WC predicts that Ru2SrAs2 (space group No. 139) (-3% uniaxial strain along [100]) has a DOS within ~0.2 eV of EF of 0.380 states/eV per atom.

RPBE predicts that CuIn2 (space group No. 164) has a DOS within ~0.2 eV of EF of 0.352 states/eV per atom and an average vF of 10.99 10⁵ m/s.

DFT (PBE) predicts that Tl3Ge (space group No. 194) (remark: doubtful: it relaxed to a cell whose proportions differ from the given one's by over 8%) has a DOS within ~0.2 eV of EF of 0.483 states/eV per atom.

DFT (PBEsol) predicts that ZnMnO2 (space group No. 141) has a DOS within ~0.2 eV of EF of 0.091 states/eV per atom, a degree of spin polarisation around EF of 37.93 % and a maximum local spin moment of 4.503 μ_B.

DFT (r2SCAN) predicts that NbOsO4 (space group Cmmm) (+1% uniaxial strain along [100]) has a DOS within ~0.2 eV of EF of 0.485 states/eV per atom, an energy difference ΔE with respect to the unstrained lattice of 1.304 meV/atom and a uniaxial stress σ (positive in tension) of 3.886 GPa.

SCAN gives Hf2SSe2Te (space group P3m1) a DOS within ~0.2 eV of EF of 0.172 states/eV per atom.

DFT (PBEsol) gives Ni2YSi2 (space group No. 139) (+0.8% uniaxial strain along [100]) a DOS within ~0.2 eV of EF of 0.603 states/eV per atom, an energy difference ΔE with respect to the unstrained lattice of 0.506 meV/atom and a uniaxial stress σ (positive in tension) of 1.619 GPa.

Measurements on HfN (Fm-3m) find a shear modulus of 202 GPa (cubic), a Young's modulus of 464 GPa (NaCl type), a C11 of 679 GPa (295 K, neutron scattering) and a C12 of 119 GPa (rock salt). DFT (LDA) gives B1 HfN a DOS within ~0.2 eV of EF of 0.294 states/eV per atom, an average vF of 11.20 10⁵ m/s, a shear modulus (VRH average) of 178.4 GPa, a VRH Young's modulus of 449.2 GPa, a stiffness matrix element C11 of 698.3 GPa and a stiffness matrix element C12 of 116.4 GPa.

MS2 predicts that NiAg (space group R-3m) has a DOS within ~0.2 eV of EF of 0.571 states/eV per atom, an average vF of 4.364 10⁵ m/s, a degree of spin polarisation around EF of -51.45 % and a maximum local spin moment of 1.013 μ_B.

PW91 predicts that Pt2PdCoGe2Si2 (space group No. 107) (+1.5% biaxial strain in the (001) plane, other dimensions held) has a DOS within ~0.2 eV of EF of 0.220 states/eV per atom.

DFT (LDA) gives CdNiPd2 (space group No. 25) a DOS within ~0.2 eV of EF of 0.963 states/eV per atom, an average vF of 2.721 10⁵ m/s, a degree of spin polarisation around EF of -30.90 % and a maximum local spin moment of 0.265 μ_B.

LAK gives RhZr2 (space group No. 140) (-2.25% biaxial strain in the (001) plane) a DOS within ~0.2 eV of EF of 1.098 states/eV per atom.

DFT (r2SCAN) gives Cu2NiCo (space group No. 25) (+1% uniaxial strain along [001]) a DOS within ~0.2 eV of EF of 0.674 states/eV per atom, an average vF of 3.684 10⁵ m/s, a degree of spin polarisation around EF of -48.90 % and a maximum local spin moment of 1.972 μ_B.

DFT (PBE) gives TbRhSi3 (space group I4mm) (+1.5% biaxial strain in the (001) plane, other dimensions held) a DOS within ~0.2 eV of EF of 2.184 states/eV per atom, a degree of spin polarisation around EF of -86.11 %, a maximum local spin moment of 5.701 μ_B, an energy difference ΔE with respect to the unstrained lattice of 37.30 meV/atom and a mean in-plane stress (negative in compression) of 3.856 GPa.

DFT (PBE) gives ScTaH2 (space group Pmmm) a DOS within ~0.2 eV of EF of 0.371 states/eV per atom and an average vF of 3.533 10⁵ m/s.

DFT (r2SCAN) predicts that Nb4V2C3 (space group No. 164) (remark: doubtful) has a DOS within ~0.2 eV of EF of 0.425 states/eV per atom.

DFT (PBE) gives gamma-TiAl (space group P4/mmm) a DOS within ~0.2 eV of EF of 0.901 states/eV per atom, an average vF of 3.725 10⁵ m/s, a free-carrier plasma energy averaged over all directions of 4.790 eV, an unscreened plasma energy in the basal plane of 4.958 eV, a ħω_p,c of 4.437 eV and a ρ0λ averaged over transport directions of 8.973 10⁻¹⁶ Ω m².

DFT (LDA) predicts that ZrAl3-type TlPd3 (space group No. 139) (remark: doubtful) has a DOS within ~0.2 eV of EF of 0.355 states/eV per atom.

DFT (LDA) gives RuZrPb2O6 (space group No. 99) (at 7.5 GPa) a DOS within ~0.2 eV of EF of 0.452 states/eV per atom and a maximum local spin moment of 0.000 μ_B.

DFT (PBEsol) gives Ni3PtGeSi3 (space group No. 6) a DOS within ~0.2 eV of EF of 0.295 states/eV per atom.

MS2 gives NbZrO4 (space group No. 115) a DOS within ~0.2 eV of EF of 0.655 states/eV per atom.

AM05 predicts that NiNaO2 (space group No. 14) (+2% biaxial strain in the (001) plane) (remark: doubtful) has a DOS within ~0.2 eV of EF of 0.237 states/eV per atom and a degree of spin polarisation around EF of 86.35 %.

WC gives TiScLa2O6 (space group No. 6) a DOS within ~0.2 eV of EF of 0.242 states/eV per atom, a degree of spin polarisation around EF of 89.90 % and a maximum local spin moment of 0.578 μ_B.

DFT (LDA) gives Fe2ZrSi2 (space group I4/mmm) (+1.2% biaxial strain in the (001) plane) a DOS within ~0.2 eV of EF of 0.704 states/eV per atom.

BLYP gives In4N2PSb (space group No. 8) (+2% biaxial strain in the (001) plane) a DOS within ~0.2 eV of EF of 0.234 states/eV per atom.

Experimentally, W (Im-3m) has a shear modulus of 157 GPa (polycrystal, 298 K), a Young's modulus of 411 GPa (fiber), a C11 of 501 GPa (cubic, single crystal, 293 K) and a C12 of 198 GPa (bcc). WC predicts that W has a DOS within ~0.2 eV of EF of 0.456 states/eV per atom, an average vF of 8.052 10⁵ m/s, a shear modulus (VRH average) of 154.9 GPa, a VRH Young's modulus of 400.3 GPa, a stiffness matrix element C11 of 542.3 GPa and a stiffness matrix element C12 of 211.3 GPa.

DFT (PBEsol) gives CaNi5 (space group P6/mmm) a DOS within ~0.2 eV of EF of 1.202 states/eV per atom, a degree of spin polarisation around EF of -43.45 % and a maximum local spin moment of 0.501 μ_B.

PBE+D3(BJ) predicts that ReSSe (space group R3m) (on the lattice of WSSe) has a DOS within ~0.2 eV of EF of 0.907 states/eV per atom and an average vF of 2.644 10⁵ m/s.

DFT (LDA) gives CsLaSi4 (space group Pmmm) a DOS within ~0.2 eV of EF of 0.320 states/eV per atom.

DFT (PBEsol) gives NiAs-type NiSe a DOS within ~0.2 eV of EF of 0.632 states/eV per atom and an average vF of 4.227 10⁵ m/s.

DFT (PBEsol) gives Al2CuTa (space group No. 139) a DOS within ~0.2 eV of EF of 1.135 states/eV per atom and an average vF of 2.709 10⁵ m/s.

As measured, unstrained MnGaGe (Cu2Sb type, P4/nmm) has an ordered moment of 1.66 μB (for Mn, M(I) site). DFT (PBE) predicts that MnGaGe (space group P4/nmm) (-0.5% biaxial strain in the (100) plane) has a DOS within ~0.2 eV of EF of 0.586 states/eV per atom, a maximum local spin moment of 1.855 μ_B, an energy difference ΔE with respect to the unstrained lattice of 0.311 meV/atom and a mean in-plane stress (negative in compression) of -0.643 GPa.